Simulation summary

rev-vdW-DF2 gives TaPtSe3Te (Cm) (ε_biax = -1% in the (100) plane) a volume per atom of 23 Å^3/atom.
r2SCAN+rVV10 gives CuN3 (I41/amd) (P = 2 GPa) a volume per atom of 11 Å^3/atom.
SevenNet-0 (machine-learned potential) predicts that CuGa4MnSe8 (R3m) has a volume per atom of 22 Å^3/atom.
DFT-PBEsol predicts that MoPd3Si5 (P3m1) has a volume per atom of 16 Å^3/atom.
DFT (r2SCAN) predicts that HfTaTi2O8 (C2/m) has a volume per atom of 11 Å^3/atom.
r2SCAN0 gives RbKCu2H4 (F-43m) a volume per atom of 14 Å^3/atom.
PET-MAD-S 1.6 (machine-learned potential) predicts that ScAg2O4 (I41/a) (+0.75% uniaxial strain along [001]) has a volume per atom of 12 Å^3/atom.
DFT-PBEsol predicts that Sc2RuIr (Fm-3m) has a volume per atom of 16 Å^3/atom.
r2SCAN+rVV10 predicts that PbS (Cmcm) (P = 6 GPa) has a volume per atom of 23 Å^3/atom. In the lab, PbS (Fm-3m) at ambient pressure shows a volume of 25.91 Å³/atom (150 K, diffraction).
hybrid DFT (HSE06) gives IrRhPt4Al8 (P2/m) a volume per atom of 15 Å^3/atom.
DFT (r2SCAN) predicts that beta-NaFeO2-type MgSiN2 (P = 4 GPa) has a volume per atom of 10 Å^3/atom.
DFT-PBEsol predicts that PdPtSi2 (Pmc21) has a volume per atom of 15 Å^3/atom.
MACE-MPA-0 (machine-learned potential) predicts that GaPO4 (P6222) has a volume per atom of 16 Å^3/atom. Experiment gives GaPO4 (P3121) a volume of 12.74 Å³/atom (293 K, diffraction).
HSE06+D3 gives C5H5Cl3Ti (P21/m) (at 1.5 GPa) a volume per atom of 13 Å^3/atom. In the lab, C5H5Cl3Ti (P21/m) at ambient pressure shows a volume of 14.71 Å³/atom (296 K, diffraction).
DFT (r2SCAN) predicts that MnSbS2Br (C2/m) has a volume per atom of 24 Å^3/atom. In the lab, it shows a volume of 23.38 Å³/atom (diffraction).
MS0 predicts that CeLi2In (P4/mmm) has a volume per atom of 20 Å^3/atom.